DFT results

crystal; symmetry; case; method; calculated bandgap [eV]; expt.
MoAlSi; P3₂12; (0001) facet, 11.0 Å slab; DFT (LDA); 0.0; -
MgZnSSe; P3m1; (11-20) surface, 12.1 Å film; DFT (PBE); 2.3; -
In₆WO₁₂; R3̄; -; DFT (PBEsol); 2.0; -
Au₆CdZrS₆; R3; -; PBE0@PBE; 1.9; -
tetragonal ferrous telluride; P4/nmm; -; DFT (r2SCAN); 0.0; -
mercury(II) telluride; -; (110) film, ≈7-Å-thick layer; DFT (PBE); 0.7; -
cadmium monoxide; F4̄3m; (110) facet, 5.4 Å slab; PBE+D3; 0.9; bulk CdO (Fm-3m): optical gap 2.2 eV
magnesium selenate; Cmcm; -; hybrid DFT (HSE06); 4.9; -
ordered Zr₀.₅Ti₀.₅Si; -; (100) film, around 10 Å in thickness, indices relative to the ordered structure's axes, outermost Zr exchanged for Ta; DFT (r2SCAN); 0.0; -
zincite (zinc monoxide); -; (101̄0) facet, 8.5 Å slab; r²SCANh+D4; 2.3; bulk ZnO (P63mc): band gap 3.2 eV (300 K)
AuCd₃; Pm3̄m; (111) facet, 9.8 Å slab; revPBE; 0.0; -
germanium(IV) oxide; P4₃2₁2; -; hybrid DFT (HSE06); 5.3; GeO2 (rutile, P42/mnm): band gap 4.68 eV
ordered AlSb₀.₇₅As₀.₂₅; P4̄3m; -; GW (G0W0 from PBE); 1.4; -
ordered PbTe₀.₅Se₀.₅; P4/mmm; -; WC; 0.2; PbTe0.5Se0.5 (alloy, Fm-3m): band gap 0.3 eV (300 K, optical gap)
antifluorite dilithium selenide; -; (111) facet, 10.3 Å slab; hybrid DFT (HSE06); 4.0; -
wurtzite aluminium arsenide; P6₃mc; -; DFT (PBEsol); 1.6; AlAs (phase not stated): band gap 2.2 eV (at 0 or 4 K)
Hg₂As₃I; C2/c; (001) facet, 12.5 Å slab; DFT (PBE); 0.0; -
BaSeS₃; P2₁/m; (001) facet, 13.6 Å slab; PBEsol+D3(BJ); 1.0; -
gold; -; (110) film, ~9 Å thick, outermost Au replaced by Cu; DFT (PBEsol); 0.0; -
AlScO3; P3m1; sheet, 2 layers; vdW-DF; 0.0; -
ordered W₀.₅Mo₀.₅Si₂; C2/m; (100) facet, 15.8 Å slab; DFT (PBEsol); 0.0; -
GeSi₂N₄; P2₁/m; (010) facet, 5.9 Å slab; HSE06@PBE; 2.9; -
ordered In₀.₅Ga₀.₅Se; P3m1; sheet, 2-layer slab; PBE+D3; 0.9; -
zinc-blende BP; F-43m; -; LDA (VWN); 1.2; band gap 2.0 eV (adamantine, 300 K)